At the r2SCAN+SOC level, the (10-10) surface of Rh2In2Sn [P-3m1] (7.7 Å film) shows an E_vac − E_F of 4.49 eV.

According to PET-MAD-S 1.6 (machine-learned potential), the (11-20) surface of CaRuGa2 [R-3m] (8.4 Å film) has a surface formation energy of 1.32 J/m2.

According to DFT (LDA), Cu substituting for Si in PtGaSi [F-43m] (1 in 8) has an average DOS within approximately ±0.4 eV of the Fermi level of 0.392 states/eV per atom.

According to DFT-r2SCAN, a neutral B vacancy (VB) in scandium rhodium nickel boride (ScRh2NiB) [P4/mmm] (calculated in a cell of 30 atoms) has an average DOS within approximately ±0.4 eV of the Fermi level of 0.599 states/eV per atom.

According to DFT-PBEsol, a substitutional Pb impurity at the Cu site (PbCu) in CuInSSe [I212121] (site fraction 1/8) has a calculated energy of the lowest unoccupied state relative to the highest occupied state of 0.000 eV.

At the DFT-r2SCAN level, Mn substituting for Pt (site 3 of 4) in NbPt3 [P21/m] (1 in 24) shows an average DOS within approximately ±0.4 eV of the Fermi level of 0.487 states/eV per atom, a spin polarisation near the Fermi level of -8.76 %, a total spin moment per cell of 4.161 Bohr magnetons and a largest atomic spin magnetic moment of 4.011 Bohr magnetons.

According to vdW-DF-C09, V4AuSiC2 [P-6m2] has an average DOS within approximately ±0.2 eV of the Fermi level of 0.666 states/eV per atom.

At the DFT-HSE06 level, intermetallic PdFeCu3Ni2 [P1] (remark: doubtful: it includes the strain energy of another functional's geometry) shows a heat of formation of -0.07 eV/atom.

According to DFT-r2SCAN, a neutral Cu vacancy (VCu) (site 3 of 3) in intermetallic MgCu9Sn2 [C2/m] (calculated in a cell of 36 atoms) has an avg. 1NN radial relaxation around the defect (+ outward, − inward) of -0.026 angstrom and a maximum host-atom displacement of 0.205 angstrom.

At the DFT-r2SCAN level, the (100) surface of Rb2CaCl2I2 [I4/mmm] (5.3 Å film) shows an electron affinity of 1.28 eV.

At the MACE-MPA-0 (machine-learned potential) level, a substitutional Si impurity at the Al site (SiAl) in intermetallic TaFe2Al [P4/mmm] (site fraction 1/8) shows a substitution energy of -0.17 eV.

According to PBEsol+DMFT, the (101) face of intermetallic Mg3Rh2Cu [P4/mmm] (d_slab = 11.9 Å) has a calculated electronic band gap of 0.00 eV.

At the DFT-r2SCAN level, a substitutional I impurity at the Te site (ITe) in LaAgSeTe [P21/c] (site fraction 1/8) shows a calculated maximum gap around the Fermi energy of 0.957 eV and a calculated energy of the lowest unoccupied state relative to the highest occupied state of 0.000 eV.

At the DFT-HSE06 level, a substitutional Ti impurity at the W site (TiW) (site 3 of 5) in W5GeSi9 [I4mm] (10% Ti substitution) shows an average DOS within approximately ±0.4 eV of the Fermi level of 0.148 states/eV per atom.

According to PET-MAD-S 1.6 (machine-learned potential), neutral B in an interstitial position (B_i) in zirconium platinum silicide (Zr3Pt4Si4) [Immm] (relative to the pure elements, supercell of 33 atoms) has an E_f of 2.17 eV.

According to PET-OMat-S (machine-learned potential), the (010) face of calcium indium bromide (CaInBr3) [Cmcm] (d_slab = 13.8 Å) has a surface formation energy of 0.07 J/m2.

According to DFT-r2SCAN, a substitutional Rh impurity at the Ti site (RhTi) in C54 TiSi2 [Fddd] (6.25% Rh substitution) has a unit cell dimension a of 4.759 angstrom, a lattice parameter b of 8.235 angstrom, a length of lattice vector c of 8.506 angstrom, an average distance from the dopant site to its 10 nearest neighbors of 2.703 angstrom and a relative change in volume per atom of -0.542 %.

According to DFT-r2SCAN, α-MnMoO4 [C2/m] (remark: not the ground state) has a unit cell dimension a of 10.48 angstrom, a lattice parameter b of 9.476 angstrom, a length of lattice vector c of 7.139 angstrom and a lattice parameter β (conventional cell) of 106.7 degrees. Experimentally, it has a = 10.469, b = 9.516, c = 7.143 Å (single crystal, single-crystal X-ray diffraction, on the paper's own axes).

According to PET-MAD-S 1.6 (machine-learned potential), rubidium sodium gold antimonide (Rb3Na2AuSb2) [R-3m] has a heat of formation of -0.60 eV/atom.

At the HSEsol level, InGa3PAs3 [P1] shows a calculated lowest direct band-gap energy E_dir of 0.926 eV.

According to HISS, the (110) face of Heusler ScPd2In (d_slab = 4.6 Å) has an average DOS within approximately ±0.2 eV of the Fermi level of 0.405 states/eV per atom.

At the SevenNet-0 (machine-learned potential) level, LaSbO4 [C2/c] (remark: without LO-TO splitting) shows a highest optical phonon frequency at Γ of 668 cm^-1.

At the DFT-HSE06 level, the (101) face of intermetallic Ti4IrAu [P4/mmm] (d_slab = 11.6 Å) shows an average DOS within approximately ±0.2 eV of the Fermi level of 0.411 states/eV per atom.

At the sX-LDA level, Au substituting for Ag in PtAg3 [Pm-3m] (1 in 24) shows an average DOS within approximately ±0.4 eV of the Fermi level of 0.199 states/eV per atom.

At the DFT-r2SCAN level, the (11-20) face of intermetallic RuNi [P3m1] (d_slab = 6.6 Å) shows an E_vac − E_F of 4.54 eV.

According to DFT-HSE06, the (101) face of barium lead chloride (BaPbCl4) [P4/mmm] (d_slab = 16.3 Å) has a mean nearest-neighbor separation of 3.039 angstrom, a film thickness measured between the outermost atomic centers of 14.57 angstrom and a shortest interatomic distance of 2.927 angstrom.

According to SG4, the (010) face of intermetallic PdCu5Zn6 [Cmmm] (d_slab = 17.2 Å) (remark: doubtful: it includes the strain energy of another functional's geometry) has a surface formation energy of 1.59 J/m2.

According to DFT-r2SCAN, neutral Cr on the Hf site (CrHf) in intermetallic HfTiCr4 [F-43m] (relative to the pure elements, supercell of 24 atoms) has an E_f of 1.61 eV.

At the AM05 level, strontium scandium silver telluride (SrScAgTe3) [Cmcm] shows a heat of formation of -1.07 eV/atom.

According to WC, intermetallic Ta7Nb5Cr4 [P-43m] has an average DOS within approximately ±0.4 eV of the Fermi level of 1.246 states/eV per atom.

At the DFT-r2SCAN level, a neutral Ge vacancy in HgGeTe [P3m1] (27-atom cell) shows an average DOS within approximately ±0.4 eV of the Fermi level of 0.264 states/eV per atom.

At the DFT-r2SCAN level, a neutral Ag self-interstitial (Ag_i) in intermetallic Ca5Ag [C2/m] (36-site supercell, μ_Ag at the Ag-rich limit) shows an E_f of -0.34 eV.